Simulation summary

Calculations on NiScSi in #189 (fixed ScNiAl cell) with GGA-PBEsol yield an ab-plane electron-phonon resistivity at room temperature of 46.01 uOhm cm, a phonon-limited electrical resistivity ρ$_c$ at room temperature of 21.09 uOhm cm, an electron-phonon coupling parameter of 0.245 and a 300 K electron mean free path of 7.482 nm.

With r²SCAN, we obtain for Ba$_4$F$_2$O$_3$ in #12 a ⟨d⟩ from the Ba site to its 6 NNs of 2.713 Å.

With LDA+SOC, we obtain for KNaTe in #216 a calculated direct gap E$_g$,dir of 1.611 eV.

Calculations on F$_4$InLi in #65 with GGA-PBEsol yield a hole effective mass (harmonic mean over directions) of 1.722 mₑ, a Hill-averaged shear modulus G$_H$ of 27.59 GPa, a VRH Young's modulus of 71.67 GPa, a Poisson's ratio ν$_H$ in the Hill approximation of 0.299 and a polycrystalline longitudinal sound velocity of 4.623 km s⁻¹.

With r²SCAN, we obtain for Mg$_2$SSe in #122 (-3% biaxial strain parallel to (001)) a min. optical phonon freq. at Γ (imag. as negative) of 89.24 cm⁻¹, a lattice thermal conductivity (κ$_{xx}$ + κ$_{yy}$ + κ$_{zz}$)/3 at room temperature of 13.74 W/m·K, a κ$_{lat}$ ⊥ c at room temperature of 13.58 W/m·K, a c-axis phonon thermal conductivity κ$_{ph}$ at room temperature of 14.04 W/m·K and an average κ$_L$ at room temperature (isotopically pure) of 14.44 W/m·K.

With TPSS, we obtain for cubic Na$_3$Sb in #225 a V/N of 26.6 Å^3/atom. As measured, Na3Sb (P63/mmc) has a volume of 29.48 Å³/atom (diffraction).

Calculations on Mo$_{10}$TaTi in #2 with EAM (force field) yield a min. optical phonon freq. at Γ (imag. as negative) of 121.0 cm⁻¹.

With DFT-LDA, we obtain for Al$_2$GaMoSc$_2$ in #12 a N(E) within ~0.2 eV of E$_F$ of 0.757 states/eV per atom.

With r2SCAN+SOC, we obtain for IrNbW$_2$ in #131 (fixed Ta$_2$NbIr cell) a calculated band-gap energy of 0.00 eV.

Calculations on LaRh$_2$Zn$_3$ in #191 ([1$\bar{1}$00] axis strained uniaxially by +1%) with PET-MAD-S 1.6 (machine-learned potential) yield a V/N of 17.4 Å^3/atom.

With GGA-PBEsol, we obtain for MgSe in #136 (+1.6% biaxial strain parallel to (100)) an E(ε) − E(0) of 0.587 meV per atom and a ⟨σ$_∥$⟩ (tension positive) of 0.275 GPa.

Calculations on F$_2$Mg in #227 with GGA-PBEsol (remark: without LO-TO splitting) yield a highest phonon wavenumber at q = 0 (without LO–TO splitting) of 625 cm⁻¹. Measurements on F2Mg (rutile, P42/mnm) find a highest zone-centre phonon of 511.2 cm⁻¹ (single crystal, 300 K, Raman spectroscopy).